Simulation summary

Crystal & Symmetry & Case & Theory & Remark & Result & experiment \\
\hline
Cu3Au-type Ni$_3$Sn & - & - & DFT-PBEsol & - & density of states within about 0.2 eV of the Fermi energy 0.698 states/eV per atom; Fermi velocity averaged over the Fermi surface 1.482 10⁵ m/s; G$_H$ 88.62 GPa; polycrystalline Young's modulus (Hill) 230.0 GPa; second-order elastic constant C$_{11}$ 275.2 GPa; second-order elastic constant C$_{12}$ 146.4 GPa & - \\
CaTiRhP2 & I-4m2 & - & MACE-MPA-0 (machine-learned potential) & - & G$_H$ 46.44 GPa; polycrystalline Young's modulus (Hill) 117.0 GPa; second-order elastic constant C$_{11}$ 157.0 GPa; second-order elastic constant C$_{12}$ 49.54 GPa; second-order elastic constant C$_{13}$ 53.45 GPa; second-order elastic constant C$_{33}$ 111.5 GPa & - \\
NaBaZnBi & F-43m & on the lattice of NaBaHgBi & DFT (LDA) & - & computed band gap E$_g$ 0.6 eV & - \\
lead beryllium zinc telluride (PbBeZn$_2$Te$_4$) & P3m1 & - & PET-OMat-S+D3(BJ) (machine-learned potential) & - & cell volume per atom 30 Å³/atom & - \\
magnesium cobalt gallium carbide (MgCo$_6$GaC$_2$) & Fm$\bar{3}$m & under uniaxial strain of +3% in the [111] direction, other dimensions fixed & DFT-PBEsol & doubtful & energy relative to the unstrained structure 9.837 meV atom⁻¹ & - \\
gallium aluminum antimonide (Ga$_5$Al$_2$Sb$_7$) & I$\bar{4}$m2 & - & DFT-PBEsol & - & computed band gap E$_g$ 0.3 eV & - \\
NiCuAl4 & C2/m & - & DFT-PBEsol & - & cell volume per atom 14 Å³/atom & - \\
NbPtS$_2$Se$_2$ & Pm & - & PET-OMat-S (machine-learned potential) & doubtful: it includes the strain energy of another functional's geometry & E$_f$ -0.5 eV/atom & - \\
tin magnesium sulfide (SnMgS$_2$) & I$\bar{4}$2d & - & WC & - & harmonic average of the effective mass of holes over crystal directions 0.743 m_e & - \\
CdSn5Te6 & C2/m & - & MACE-MPA-0 (machine-learned potential) & - & G$_H$ 18.76 GPa; polycrystalline Young's modulus (Hill) 48.38 GPa; Poisson's ratio (Hill) 0.290; longitudinal sound speed in the polycrystalline material 3.160 km/s; speed of sound (shear waves, polycrystal) 1.719 km/s; Debye temperature from elastic constants 179.7 K & - \\
iron palladium boride (FePdB$_2$) & Imma & - & DFT-PBEsol & - & net magnetization 0.2 μB/atom & - \\
AlGaS$_2$Te & Pmm2 & shear strain of +4.5% between the [100] and [001] directions & DFT-HSE06 & - & computed band gap E$_g$ 3.2 eV & - \\
Sr2SnO4 & Fddd & - & DFT-PBEsol & - & computed band gap E$_g$ 2.5 eV & Sr2SnO4 (Cmce): optical gap = 4.6 eV (roughly, at an unstated temperature, by optical absorption) \\
potassium tin hafnium selenide (K$_2$SnHfSe$_4$) & P$\bar{1}$ & - & DFT (LDA) & doubtful: it includes the strain energy of another functional's geometry & ΔE relative to the P2/m ordered structure (46% unlike pairs) 124.1 meV atom⁻¹ & - \\
intermetallic PdNi$_2$In & P4/mmm & - & AM05 & - & net magnetization 0.1 μB/atom & - \\
Ti$_5$Ge$_3$Se & P6$_3$/mcm & - & DFT-PBEsol & - & E$_f$ -0.8 eV/atom & - \\
titanium tantalum niobium carbide (Ti$_2$Ta$_2$Nb$_2$C$_3$) & C2/m & +1.5% axial strain in the [100] direction & TASK & - & density of states within about 0.2 eV of the Fermi energy 0.496 states/eV per atom & - \\
SiTe & C2 & +0.5% axial strain in the [100] direction & HSE06+D3 & - & longest Te bond length in the first coordination shell 2.524 angstrom; strain averaged over the two transverse directions -0.197 % & - \\
Pb4MgS5 & I4 & - & WC & doubtful: it includes the strain energy of another functional's geometry & E$_f$ -0.8 eV/atom & - \\
CsH & Pm-3m & - & WC & - & m$_e$* 0.38 m_e & - \\
PbGe$_8$C$_7$ & P3m1 & - & MS1 & doubtful: it includes the strain energy of another functional's geometry & E$_f$ 0.8 eV/atom & - \\
Na$_4$Li$_4$HfTiO$_8$ & P$\bar{1}$ & - & DFT-r2SCAN & - & longest Ti bond length in the first coordination shell 2.054 angstrom & - \\
TiMo2Si3C6 & P3m1 & - & PET-OMat-S (machine-learned potential) & - & E$_f$ 0.1 eV/atom & - \\
intermetallic Fe$_2$Mn & Immm & - & MACE-MPA-0 (machine-learned potential) & not the ground state & E$_f$ 0.0 eV/atom & - \\
KIn$_3$P$_2$Te$_2$ & P$\bar{4}$m2 & - & DFT-r2SCAN & - & E$_f$ -0.5 eV/atom & - \\
neptunium telluride (Np$_2$Te$_5$) & P4$_2$/nmc & under uniaxial strain of +1.5% in the [110] direction, other dimensions fixed & DFT-PBEsol & - & density of states within about 0.4 eV of the Fermi energy 1.980 states/eV per atom; spin polarization near the Fermi level 86.91 %; energy relative to the unstrained structure 1.650 meV atom⁻¹; uniaxial stress σ (positive in tension) 1.389 GPa & - \\
M'-YTaO4 & P2/c & - & DFT-r2SCAN & - & density 7.506 g cm⁻³; mean NN distance 1.979 angstrom; cell parameter a 5.121 angstrom; b-axis lattice constant 5.466 angstrom; unit-cell edge length c 5.311 angstrom; conventional unit-cell parameter β 96.45 deg & a = 5.109, c = 5.296 Å (powder, synchrotron X-ray diffraction, on the paper's own axes); YTaO4 (M' monoclinic, P2/c): density = 7.55 g/cm³ (lightly doped phosphor) \\
θ-Al$_2$O$_3$ & C2/m & - & mBJ & - & harmonic average of the effective mass of holes over crystal directions 4.133 m_e & - \\
intermetallic CuIrNiAl & Pmmm & - & PET-OMat-S (machine-learned potential) & - & E$_f$ -0.4 eV/atom & - \\
Mg$_3$S$_2$Se & P6$_3$mc & at 2 GPa & GW (G0W0 from r2SCAN) & - & computed band gap E$_g$ 4.9 eV & - \\
intermetallic Zr$_2$Ni$_2$Cu & C2/c & - & DFT-PBEsol & - & lowest Γ-point phonon frequency excluding acoustic modes (imaginary reported as negative) 80.88 cm^-1 & - \\
LiNCO & R3m & - & DFT-PBEsol & - & cell volume per atom 11 Å³/atom & - \\